Calculated properties

Ag3Cu3Sn2 (space group Pm) (ε_biax = +2% in the (100) plane) was studied in DFT-PBE, where its volume equals 17.3 Å³ per atom.
Within DFT-PBEsol, In2AsSb (space group P-4m2) (ε_biax = +3% in the (001) plane) (remark: doubtful) is found to have a strain energy per atom of 9.950 meV/atom.
Mg2SnSiSb4 (space group I-4) was studied in DFT-PBEsol, where its heat of formation equals -0.06 eV per atom.
Within DFT-r2SCAN, Ga4NP3 (space group P-4m2) is found to have a volume of 17.7 Å³ per atom.
Within DFT-PBE, SrPbF4 (space group R-3m) (+2% biaxial strain in the (0001) plane) is found to have a strain along the (0001) plane normal of -1.971 %.
A 2D form of molybdenum ditelluride (+2.4% uniaxial strain along the shortest lattice vector) was studied in DFT-PBE, where its E_vac − E_VBM equals 4.84 eV.
LaCuZr2O6 (space group P4/mmm) was studied in DFT-PBE, where its elastic stiffness constant C33 equals 293.3 GPa, its elastic stiffness constant C44 equals 19.75 GPa, its Poisson's ratio ν_H in the Hill approximation equals 0.367, its polycrystalline longitudinal sound velocity equals 6.225 km s⁻¹, its polycrystalline transverse sound velocity equals 2.849 km s⁻¹ and its elastic Debye temperature θ_D equals 396.9 K.
Within DFT-PBEsol, Cu2Cd (space group P6_3/mmc) (-1% [11-20] uniaxial strain) is found to have a unit-cell parameter a of 4.974 angstrom, a lattice parameter c of 15.91 angstrom, a density ρ of 9.403 g/cm^3, a mean nearest-neighbor separation of 2.583 angstrom, a smallest first-neighbour distance of copper of 2.428 angstrom and a longest Cu bond length in the first coordination shell of 2.905 angstrom. In the lab, unstrained Cu2Cd (MgNi2 type, P63/mmc) shows a = 5, c = 16.17 Å.
zinc germanium nitride (space group P-6m2) was studied in PBE+D3(BJ), where its density ρ equals 5.323 g/cm^3, its mean nearest-neighbor separation equals 1.881 angstrom, its unit-cell parameter a equals 3.259 angstrom, its lattice parameter c equals 5.632 angstrom and its average Ge-site bond length (3 nearest neighbors) equals 1.881 angstrom.
Within PET-OMat-S (machine-learned potential), InAl2NAs2 (space group I-4m2) is found to have a heat of formation of -0.35 eV per atom.
β-bismuth monoiodide (+0.5% [100] uniaxial strain) was studied in r2SCAN+D3(BJ), where its electron band mass equals 0.20 m0. When BiI (C2/m) is measured, the electron mass is 0.15 m_e (2.6e+18 carriers per cm³, in the basal plane, Shubnikov-de Haas cyclotron mass).
Li2AuSn (space group F-43m) (at 4.5 gigapascals) was studied in DFT-PBEsol, where its DOS within ~0.2 eV of E_F equals 0.236 states/eV per atom, its mean Fermi velocity ⟨v_F⟩ equals 10.97 10⁵ m/s, its Drude plasma energy ħω_p averaged over directions equals 6.980 eV and its mean ρ_0 × λ over crystal directions equals 11.44 10⁻¹⁶ Ω m².
AgAlSSe (space group Cc) (ε_biax = +1.5% in the (010) plane) was studied in PW91, where its electron band mass equals 0.16 m0.
Within DFT (LDA), Sc3AlN4 (space group Cmmm) is found to have a lowest zone-center optical phonon frequency (negative if imaginary) of 179.9 cm⁻¹.
Within DFT (LDA), Hf3ZrO8 (space group P-42m) (ε_biax = -2.4% in the (001) plane) is found to have a calculated band gap of 4.38 eV.
LaYPt4Si4 (space group Cmmm) was studied in PET-OMAD-S (machine-learned potential), where its volume equals 17.9 Å³ per atom.
Within PBE+D3, CsCl-type LaHg is found to have a DOS within ~0.2 eV of E_F of 1.367 states/eV per atom, a mean Fermi velocity ⟨v_F⟩ of 3.514 10⁵ m/s, a G_VRH of 19.82 GPa, a Hill Young's modulus E_H of 53.30 GPa, an elastic stiffness constant C11 of 72.99 GPa and an elastic stiffness constant C12 of 49.23 GPa.
VCrSe2 (space group C2/m) (ε_biax = -1% in the (001) plane) was studied in DFT-PBE, where its unit-cell parameter a equals 6.175 angstrom, its lattice parameter b equals 3.827 angstrom, its lattice parameter c equals 6.068 angstrom, its density ρ equals 6.045 g/cm^3, its mean nearest-neighbor separation equals 2.572 angstrom and its smallest first-neighbour distance of selenium equals 2.561 angstrom.
Be4TiV (space group F-43m) (ε_biax = +2.4% in the (110) plane) was studied in DFT-PBEsol, where its density ρ equals 3.496 g/cm^3, its mean nearest-neighbor separation equals 2.342 angstrom, its smallest first-neighbour distance of vanadium equals 2.595 angstrom, its longest V bond length in the first coordination shell equals 2.792 angstrom and its strain along the (110) plane normal equals -1.106 %.
Within DFT (LDA), VMoSe2Te2 (space group P3m1) (remark: doubtful: it includes the strain energy of another functional's geometry) is found to have a heat of formation of -0.49 eV per atom.
GaAlSb2 (space group P-4m2) was studied in DFT-PBE, where its bulk modulus equals 47 GPa.
Within MACE-MPA-0 (machine-learned potential), wurtzite SiGe is found to have a lowest zone-center optical phonon frequency (negative if imaginary) of 91.34 cm⁻¹.
HfZrNb2O8 (space group Pmm2) (+0.75% biaxial strain in the (001) plane) was studied in DFT-PBE, where its unit-cell parameter a equals 3.605 angstrom, its lattice parameter b equals 3.615 angstrom, its lattice parameter c equals 10.32 angstrom, its density ρ equals 7.204 g/cm^3, its mean nearest-neighbor separation equals 2.059 angstrom and its smallest first-neighbour distance of niobium equals 2.044 angstrom.
IrCo2Pt (space group C2/m) was studied in PET-OMat-S (machine-learned potential) (remark: without LO-TO splitting), where its highest Γ-point phonon frequency equals 237 cm⁻¹.
Within DFT-r2SCAN, a 2D form of boron nitride (-1.2% uniaxial strain along the shortest lattice vector) (remark: without LO-TO splitting) is found to have a highest Γ-point phonon frequency of 1406 cm⁻¹.
Hf2RuNi (space group P4/mmm) (+2% biaxial strain in the (001) plane, other dimensions held) was studied in DFT-PBEsol, where its calculated band gap equals 0.00 eV.
GeSi5C6 (space group P3m1) was studied in DFT-PBEsol, where its volume equals 10.6 Å³ per atom.
Within PBE0@PBE, Cs2LiBiBr6 (space group Fm-3m) (uniaxial ε_[111] = +1%, ε_⊥ = 0) is found to have a calculated minimum direct band gap of 4.819 eV.
Within DFT-r2SCAN, SiMoN2 (space group P4/mmm) is found to have a volume of 9.9 Å³ per atom.
CoCuSi2 (space group Pmn2_1) was studied in DFT-r2SCAN (remark: doubtful: it includes the strain energy of another functional's geometry), where its heat of formation equals -0.12 eV per atom.
Within PET-OMat-S (machine-learned potential), Zr4H5 (space group P-42m) is found to have a volume of 11.8 Å³ per atom.
Within DFT-PBEsol, W2GeSi3 (space group Cmmm) (at 2.5 gigapascals) is found to have a volume of 13.6 Å³ per atom.